Calculations on monoclinic TeSe₂ (C2/m, monoclinic) (ε_biax = -3% in the (100) plane) with HSE06+D3(BJ) yield a V/N of 29 A^3/atom.

Calculations on monoclinic NaN₃ with r²SCAN yield a computed smallest direct gap of 4.901 eV.

Calculations on orthorhombic WPdPt (Cmcm, orthorhombic) (ε_biax = +3.6% in the (100) plane) with WC yield a mean density of states in a window of roughly ±0.2 eV centred on EF of 0.652 states/eV per atom.

With HSE06, we obtain for rhombohedral ordered Mg₀.₆Hg₀.₄Te (R3m, rhombohedral) (2 GPa) a change in cell volume of -4.598 %.

Calculations on hexagonal RbSrCO₃F (P6̄m2, hexagonal) with PET-OMAD-S (machine-learned potential) yield a V/N of 16 A^3/atom. Experimentally, it has a volume of 16.65 Å³/atom (293 K, diffraction).

Calculations on Cd2MgS3 (P63mc) with HSE06 yield a V/N of 25 A^3/atom.

Calculations on In3Al2GaSb6 (P31m) with r²SCAN yield a V/N of 32 A^3/atom.

With Tersoff (force field), we obtain for 6H-SiC (P6₃mc, hexagonal) (ε_biax = +1% in the (101̄0) plane) a V/N of 10 A^3/atom. Measurements on unstrained SiC (6-layer polytype, P63mc) find a volume of 10.36 Å³/atom (diffraction).

Calculations on cubic Mn₂CoSn (F4̄3m, cubic) (ε_biax = -2% in the (111) plane) with MACE-MPA-0 (machine-learned potential) yield a V/N of 13 A^3/atom.

Calculations on hexagonal WGeSi (P6̄2m, hexagonal) with HSE06 yield a mean density of states in a window of roughly ±0.2 eV centred on EF of 0.441 states/eV per atom.

With r²SCAN, we obtain for orthorhombic ordered Mg₀.₈₇₅Cd₀.₁₂₅O (Pmmm, orthorhombic) (using the Mg₇ZnO₈ cell parameters) a computed smallest direct gap of 4.674 eV.

Calculations on orthorhombic WPt (Amm2, orthorhombic) with PBEsol (remark: without LO-TO splitting) yield an ω_max(Γ) of 191 cm-1.